Calculated properties

Crystal; Symmetry; Case; Method; Remark; Result; experimental value
MnLa₂MgO₆; R-3, rhombohedral; point defect Li_Mg, 1 in every 4 substituted; HSE06; doubtful: it includes the strain energy of another functional's geometry; substitution energy 4.1 eV; -
Hf₂CN; I4₁/amd, tetragonal; point defect O_N, 1 in every 8 substituted; HSE06; doubtful: it includes the strain energy of another functional's geometry; substitution energy -1.3 eV; -
ordered In₀.₂₅Al₀.₇₅P; P-4m2, tetragonal; point defect Pb_In, 1 in every 4 substituted; PBEsol; -; substitution energy 1.6 eV; -
In₂Pd; I4/mcm, tetragonal; point defect Pdᵢ×, 24-atom simulation cell, In-rich chemical potentials; HSE06; doubtful: it includes the strain energy of another functional's geometry; formation energy 1.8 eV; -
(100)-oriented Ir₂Fe surface; C2/m, monoclinic; film thickness 14.0 Å; HSE06; not the ground state; net magnetic moment 1.4 μB/atom; -
Mg2PN3; Cmc21; Bi substituting for P, 1 in 8; r²SCAN; -; "theoretical widest gap near the Fermi level 2.452 eV; theoretical gap between filled and empty levels 2.452 eV"; undoped Mg2PN3 (Cmc21): optical gap = 5.0 eV (at an unstated temperature, by diffuse reflectance spectroscopy)
(010)-oriented ordered In₀.₅Al₀.₅N surface; Pna2₁, orthorhombic; film thickness 16.6 Å; PBEsol; -; ionization energy 5.7 eV; -
(100)-oriented Pt₂MnZr surface; I4/mmm, tetragonal; film thickness 10.0 Å; LDA; doubtful: it includes the strain energy of another functional's geometry; surface energy 2.6 J/m2; -